Computed values

Li2SO4·H2O (P21); HSEsol; formation enthalpy: -1.78 eV/atom; vs lab value: formation enthalpy = -1730 kJ/mol for Li2SO4(H2O), or -1.793 eV/atom (monoclinic, 298 K)
layered LiCoO₂, geometry: r2SCAN+U; QSGW; calculated Eg: 4.53 eV
B1 SrO; vdW-DF-cx; formation enthalpy: -2.90 eV/atom; vs lab value: formation enthalpy = -603 kJ/mol (298 K)
cubic double perovskite Ba₂YbTaO₆; DFT-HSE06 (remark: of the electrons alone, at long wavelengths); optical refractive index: 2.03; Δn: 0.000
face-centered cubic Pt; rev-vdW-DF2; magnetic moment: 0.00 Bohr magnetons per atom
Nb₂CAs MAX phase (P6₃/mmc); PBE+D3; bulk modulus K: 222 GPa; vs lab value: bulk modulus = 224 GPa (MAX phase)
rock-salt LaSe (Fm3̄m); SCAN; unit cell dimension a: 6.098 Å; vs lab value: a = 6.067 Å (fcc)
YbAgGe (P-62m); vdW-DF3-opt2; bulk modulus K: 77 GPa
orthorhombic ZnAs; DFT-PBEsol; unit cell dimension a: 5.634 Å; b-axis length: 7.198 Å; cell parameter along the c axis: 7.507 Å; vs lab value: a = 5.661, b = 7.277, c = 7.56 Å (100 K, diffraction, on the paper's own axes)
Ba₃Dy₂P₄S₁₆ (Pbcn); AM05; unit cell dimension a: 19.134 Å; b-axis length: 10.302 Å; cell parameter along the c axis: 12.610 Å; vs lab value: a = 19.112, b = 10.265, c = 12.602 Å (293 K, diffraction, on the paper's own axes)
spinel MnFe₂O₄ (Fd3̄m); HSE06+D3 (remark: D3 may have made this false); Mn spin moment: 3.93 μB; Fe spin moment: 4.02 μB; vs lab value: ordered moment = 4.6 μB (spinel, for Mn, 4.2 K, tetrahedral A-site average, about 81% Mn, rest Fe, neutron diffraction), ordered moment = 4.6 μB (spinel, for Fe, 4.2 K, octahedral B site, neutron diffraction)
barium nickel fluoride (BaNiF₄) (Cmc2₁); r2SCAN+D3; calculated Eg^dir: 3.22 eV
marcasite-type FeSe₂ (Pnnm); DFT-HSE06; polycrystalline shear modulus G: 98.8 GPa; Young's modulus (isotropic average): 227 GPa; effective isotropic Poisson ratio: 0.150; C11: 250 GPa; C12: 31.2 GPa; C13: 62.4 GPa
pyrite-type RuO₂; MS2; magnetic moment: 0.01 Bohr magnetons per atom
barium magnesium fluoride (BaMgF₄) (Cmc2₁); DFT-r2SCAN; static dielectric constant ε0: 10.6; vs lab value: BaMgF4 (Cmc21): static permittivity = 10 (film)
otavite (CdCO3) (R-3c); BLYP; unit cell dimension a: 5.041 Å; cell parameter along the c axis: 16.883 Å; vs lab value: a = 4.92, c = 16.296 Å (X-ray powder diffraction)
Cu₃SbSe₃ (Pnma); DFT (LDA); atomic volume: 19.3 Å³ per atom; vs lab value: volume = 20.70 Å³/atom (diffraction)
monoclinic WO₂; SCAN; unit cell dimension a: 5.542 Å; b-axis length: 4.900 Å; cell parameter along the c axis: 5.653 Å; β: 120.71 °; vs lab value: a = 4.86, c = 2.77 Å (distorted rutile, rutile-type subcell of distorted form, on the paper's own axes)
orthorhombic OsB₂ (Pmmn); r2SCAN+D4; C33: 806 GPa; C44: 198 GPa; C66: 210 GPa
ZnCr2O4 (Fd-3m), on the r2SCAN+U structure; PBE0; calculated Eg: 5.37 eV
graphite (C) (P63/mmc); r2SCAN+D4; atomic volume: 8.8 Å³ per atom; vs lab value: volume = 8.82 Å³/atom (diffraction)
rock-salt CaO (Fm3̄m); r2SCAN+D3; unit cell dimension a: 4.774 Å; vs lab value: a = 4.811 Å (fcc, 298 K)
zinc-blende AlP (F4̄3m); DFT-PBEsol; unit cell dimension a: 5.474 Å; vs lab value: a = 5.45 Å (300 K)
Pb₃(B₃O₇)(NO₃) (Pnma); PBE0; atomic volume: 14.0 Å³ per atom; vs lab value: volume = 13.46 Å³/atom (293 K, diffraction)